First-principles data

Q: What does HSEsol give for Ti3Zn2In (P4/mmm)?
A: The average volume per atom is 16.0 A^3/atom.

Task: estimate the hybrid DFT (HSE06) result for CaInAlCl4F2 (C2).
Answer: average volume per atom 25.5 A^3/atom

Q: What does DFT (r2SCAN) give for MgTl2SiTe4 (I-42m) (-1.5% [100] uniaxial strain)?
A: The average volume per atom is 32.2 A^3/atom.

Q: What does DFT (PBEsol) give for HfPdCu (I4mm)?
A: The average volume per atom is 15.6 A^3/atom.

Task: estimate the DFT (LDA) result for La2SbSe (C2/m).
Answer: average volume per atom 30.0 A^3/atom

Task: estimate the DFT (PBEsol) result for Mo2NbRu2Cu (P4mm).
Answer: average volume per atom 14.4 A^3/atom

Task: estimate the DFT (r2SCAN) result for Ti4ZnAlN2 (P-6m2).
Answer: average volume per atom 13.0 A^3/atom

Q: What does DFT (PBEsol) give for YSc3In2N6 (P3m1)?
A: The average volume per atom is 12.1 A^3/atom.

Task: estimate the SevenNet-0 (machine-learned potential) result for Ca4AuCu (I422) (biaxial ε_∥ = +2%, (001) plane).
Answer: average volume per atom 29.7 A^3/atom

Task: estimate the hybrid DFT (HSE06) result for CsCl-type CoSi.
Answer: average volume per atom 10.5 A^3/atom

Q: What does hybrid DFT (HSE06) give for SrCaPd2Au8 (Imm2)?
A: The average volume per atom is 20.6 A^3/atom.

Task: estimate the DFT (PBEsol) result for BaCu2GeS4 (P3121) (at 1 GPa).
Answer: average volume per atom 20.6 A^3/atom
Experimentally, BaCu2GeS4 (P31) at ambient pressure has a volume of 21.65 Å³/atom (diffraction).

Task: estimate the HSE06+D3(BJ) result for HfZrSe2Te2 (Cm) (biaxial ε_∥ = -1.5%, (100) plane).
Answer: average volume per atom 25.4 A^3/atom

Task: estimate the r2SCAN+rVV10 result for Sr3PdAs4 (Immm) (biaxial ε_∥ = +2.4%, (001) plane).
Answer: average volume per atom 27.6 A^3/atom

Task: estimate the hybrid DFT (HSE06) result for CuGaI4 (C2).
Answer: average volume per atom 40.4 A^3/atom
In experiments on CuGaI4 (I-4), the volume is 35.91 Å³/atom (diffraction).

Q: What does SevenNet-0 (machine-learned potential) give for Ga5AlP2As4 (R3) (+2.4% uniaxial strain along [1-100])?
A: The average volume per atom is 22.9 A^3/atom.

Task: estimate the MACE-MPA-0 (machine-learned potential) result for SrCaLa2Au (P4/mmm).
Answer: average volume per atom 41.5 A^3/atom

Task: estimate the DFT (PBEsol) result for AcScTeO6 (P312) (+1% [0001] uniaxial strain).
Answer: average volume per atom 14.7 A^3/atom

Task: estimate the DFT (LDA) result for In2Ge2O7 (Fd-3m).
Answer: average volume per atom 10.3 A^3/atom
Measurements on In2Ge2O7 (C2/m) find a volume of 12.54 Å³/atom (diffraction).

Q: What does MACE-MPA-0 (machine-learned potential) give for CsKAuP (Ama2) (remark: doubtful: it relaxed to a cell whose proportions differ from the given one's by over 8%)?
A: The average volume per atom is 34.1 A^3/atom.

Q: What does r2SCAN+D4 give for La2Ag (I4/mmm)?
A: The average volume per atom is 30.0 A^3/atom.

Task: estimate the rVV10 result for GaCl2I (C2/m) (at 4.5 GPa).
Answer: average volume per atom 26.7 A^3/atom

Task: estimate the PET-OMAD-S (machine-learned potential) result for Ta2Pd (P4/nmm).
Answer: average volume per atom 16.6 A^3/atom

Q: What does AM05 give for CsCl-type CoZr (remark: not the ground state)?
A: The average volume per atom is 15.5 A^3/atom.
Experiment gives CoZr (Pm-3m) a volume of 16.29 Å³/atom (diffraction).

Task: estimate the GFN1-xTB (tight binding) result for GaAl2P2As (P3m1) (biaxial ε_∥ = +1.5%, (0001) plane).
Answer: average volume per atom 22.4 A^3/atom

Task: estimate the PET-MAD-S 1.6+D3(BJ) (machine-learned potential) result for BeZnTe2 (Pmn21) (-1.2% [001] uniaxial strain).
Answer: average volume per atom 24.9 A^3/atom

Q: What does vdW-DF3-opt1 give for NaBeP (P63/mmc)?
A: The average volume per atom is 16.9 A^3/atom.

Task: estimate the TM result for A15 V3Ge (Pm-3n).
Answer: average volume per atom 13.2 A^3/atom
In the lab, it shows a volume of 13.69 Å³/atom (diffraction).

Task: estimate the DFT (PBEsol) result for CaMg2H6 (P4/mmm).
Answer: average volume per atom 11.6 A^3/atom

Q: What does rVV10 give for PtMnSe4 (P2/m) (remark: not the ground state)?
A: The average volume per atom is 21.6 A^3/atom.

Q: What does DFT (r2SCAN) give for Co2AlGe2 (P-3m1) (biaxial ε_∥ = -1%, (0001) plane)?
A: The average volume per atom is 13.0 A^3/atom.

Task: estimate the DFT (r2SCAN) result for AlGa3GeO8 (Cm).
Answer: average volume per atom 10.6 A^3/atom